At the DFT-PBE level, zinc-blende CuCl (space group F-43m) (remark: without LO-TO splitting) shows an ω_max(Γ) of 132 cm-1. Experiment gives it a highest zone-centre phonon of 166 cm⁻¹ (4.2 K, inelastic neutron scattering).
At the DFT (LDA) level, OsSe2 (space group Pa-3) shows a volume of 17.1 A^3/atom. Measurements on OsSe2 (Pa-3) find a volume of 17.52 Å³/atom (diffraction).
At the HSE06+D3 level, LaAl (space group Cmcm) shows a unit-cell parameter a of 9.289 Å, a b lattice parameter of 7.627 Å and a c-axis lattice parameter of 5.622 Å.
According to DFT-PBE, arcanite (K2SO4) has a unit-cell parameter a of 7.606 Å, a b lattice parameter of 5.882 Å and a c-axis lattice parameter of 10.274 Å. Experiment gives it a = 7.456, b = 5.776, c = 10.08 Å (diffraction, on the paper's own axes).
At the r²SCAN+D4 level, cubic EuF2 shows a magnetic moment per atom of 2.33 μB/atom.
According to revPBE+D3, BaMnO3 (space group P6_3mc) has a spin moment per Mn atom of 2.22 Bohr magnetons. Measurements on BaMnO3 (P63/mmc) find an ordered moment of 1.31 μB (for Mn, 1.7 K, neutron powder diffraction).
According to HSE06+D3, BaGd2CuO5 (space group Pnma) has a volume of 13.7 A^3/atom. Experiment gives it a volume of 14.16 Å³/atom (diffraction).
At the HSE06+D3 level, BaGd2ZnO5 (space group Pnma) shows a computed band gap E_g of 4.60 eV.
At the HSE06+D3 level, Pb3Bi(PO4)3 (space group Cc) shows a computed minimum direct band gap of 5.18 eV.
According to r²SCANh, Cs2AgBiBr6 double perovskite has a unit-cell parameter a of 11.336 Å. As measured, it has a = 11.278 Å (cubic double perovskite, 300 K, neutron powder diffraction).
At the vdW-DF2 level, orthorhombic bixbyite Mn2O3 shows a formation energy of -1.98 eV/atom. When Mn2O3 (Pbca) is measured, the formation enthalpy is -958 kJ/mol (orthorhombic).
At the DFT-PBE level, CuCd(SeO3)2 (space group P2_1/c) shows a formation energy of -0.83 eV/atom.
According to optB88-vdW, calcite-type MnCO3 has a G_iso of 45.5 GPa, an isotropic modulus of elasticity E of 119 GPa, a Poisson's ratio (polycrystalline average) of 0.313, an elastic stiffness constant C11 of 208 GPa, an elastic stiffness constant C12 of 88.2 GPa and an elastic stiffness constant C13 of 71.0 GPa. Experimentally, it has a C11 of 224 GPa (Brillouin scattering), a C12 of 93 GPa (Brillouin scattering) and a C13 of 76 GPa (Brillouin scattering).
At the r²SCAN0 level, cubic pyrochlore Cd2Re2O7 shows a volume of 11.9 A^3/atom. As measured, it has a volume of 12.13 Å³/atom (diffraction).
At the DFT-r2SCAN level, CsNbB2O6 (space group Pmn2_1) shows a unit-cell parameter a of 7.577 Å, a b lattice parameter of 3.998 Å and a c-axis lattice parameter of 9.762 Å. When it is measured, a = 7.527, b = 3.988, c = 9.717 Å (diffraction, on the paper's own axes).
According to r²SCAN+D4, LiH (space group Fm-3m) has a formation energy of -0.50 eV/atom. In the lab, it shows a formation enthalpy of -90.5 kJ/mol (rock-salt, 298 K).
According to DFT-r2SCAN, C15 HfZn2 (space group Fd-3m) has a volume of 16.1 A^3/atom. When HfZn2 (Fd-3m) is measured, the volume is 16.34 Å³/atom (diffraction).
According to SCAN, rutile MgF2 (space group P4_2/mnm) has a G_iso of 55.2 GPa, an isotropic modulus of elasticity E of 142 GPa, a Poisson's ratio (polycrystalline average) of 0.285, an elastic stiffness constant C11 of 146 GPa, an elastic stiffness constant C12 of 103 GPa and an elastic stiffness constant C13 of 69.5 GPa. When MgF2 (P42/mnm) is measured, the shear modulus is 54.7 GPa, the Young's modulus is 137 GPa, the Poisson's ratio is 0.27, the C11 is 140.2 GPa (sellaite, single crystal), the C12 is 89.5 GPa (sellaite, single crystal) and the C13 is 61.5 GPa (tetragonal, single crystal, 298 K).
According to optB88-vdW, EuCdGeSe4 (space group Ama2) has a spin moment per Eu atom of 6.77 Bohr magnetons.
At the DFT-r2SCAN level, KIn(TeO3)2 (space group Pnma) shows a unit-cell parameter a of 13.387 Å, a b lattice parameter of 5.852 Å and a c-axis lattice parameter of 8.313 Å. Experiment gives it a = 13.304, b = 5.834, c = 8.251 Å (298 K, diffraction, on the paper's own axes).
According to r²SCAN0, Sr5Nb4O15 (space group P-3c1) has a unit-cell parameter a of 5.637 Å and a c-axis lattice parameter of 22.850 Å. In experiments on it, a = 5.666, c = 22.968 Å (293 K, diffraction).
According to DFT-PBEsol, NiWO4 (space group P2/c) has a unit-cell parameter a of 4.528 Å, a b lattice parameter of 5.619 Å, a c-axis lattice parameter of 4.892 Å and a β of 89.88 °. In the lab, it shows a = 4.599, c = 4.907 Å (monoclinic wolframite, diffraction, on the paper's own axes).
According to PBE0, Cs2ZnSn3Se8 (space group P2_12_12_1) (on the r2SCAN+rVV10 structure) (remark: it relaxed far from the starting structure) has a computed minimum direct band gap of 2.67 eV. Measurements on it find a band gap of 2.12 eV (orthorhombic).
According to r²SCAN0, C15 NbCr2 (space group Fd-3m) has a volume of 16.2 A^3/atom. In experiments on it, the volume is 14.13 Å³/atom (diffraction).